Calculated properties

r2SCAN predicts that orthorhombic Fe₃AuNi₈ (No. 47) has an atomic volume of 11.5 Å^3/atom. PBE predicts that orthorhombic ordered CsAuI₁.₅Cl₁.₅ (No. 42) (uniaxial strain ∥ [001]: +1.2%) has a first-shell Au bond distance (max.) of 2.715 Å and an average transverse strain of -0.226 %. PBEsol gives tetragonal Ca₂MnFeSi₂ (No. 115) (shear strain of +2.25% between the [001] and [100] directions) an average nearest-neighbor distance of 2.539 Å, a minimum first-shell distance around Ca of 2.952 Å and a first-shell Ca bond distance (max.) of 3.136 Å. r2SCAN predicts that tetragonal La₃TiAl₂O₉ (No. 123) has an electronic density of states near the Fermi level (within about 0.4 eV) of 0.159 states/eV per atom, a spin polarization P close to the Fermi level of 49.79 % and a maximum atom-resolved spin moment of 0.586 Bohr magnetons. PBEsol predicts that an atomically thin sheet of FeCrO₄ (+1.5% in-plane uniaxial strain perpendicular to the shortest lattice vector) has a work function φ of 7.04 eV. PBE gives tetragonal CoAl₃ (No. 136) (same cell size and shape as CoGa₃) an electronic density of states near the Fermi level (within about 0.4 eV) of 0.352 states/eV per atom. SevenNet-0 (machine-learned potential) predicts that orthorhombic CdBe₃S₂Te₂ (No. 35) has a formation energy from the elements of -0.54 eV atom⁻¹. PET-OMat-S (machine-learned potential) gives TaCr3Si4 (R3) (+3% uniaxial strain along [0001], other dimensions held) a strain energy of 11.42 meV atom⁻¹ and a tension-positive uniaxial stress of 8.917 GPa. Tersoff (force field) predicts that 6H-SiC (No. 186) (input structure in space group P63mc) has an atomic volume of 10.4 Å^3/atom. When SiC (P63mc) is measured, the volume is 10.36 Å³/atom (6-layer polytype, diffraction). r2SCAN predicts that monoclinic ordered Sn₂Si₀.₅Ge₀.₅N₄ (No. 6) has an atomic volume of 14.8 Å^3/atom. PBEsol predicts that MgAl₂O₄ spinel (biaxially strained by -0.5% in the (001) plane) has a lowest zone-centre optic mode frequency (negative when imaginary) of 253.1 cm-1, a ⟨ε∞⟩ of 3.080, a zero-frequency electronic refractive index (directional average) of 1.755 and a ne − no of 0.000. When unstrained MgAl2O4 (Fd-3m) is measured, the electronic permittivity is 2.95 (square of refractive index, labelled sodium D line). When unstrained MgAl2O4 (cubic spinel, Fd-3m) is measured, the refractive index is 1.72 (ceramic). PBE+D3(BJ) gives tetragonal PbSnO₂ (No. 129) (biaxially strained by +0.8% in the (001) plane) (remark: without LO-TO splitting) a highest phonon wavenumber at q = 0 (without LO–TO splitting) of 473 cm-1.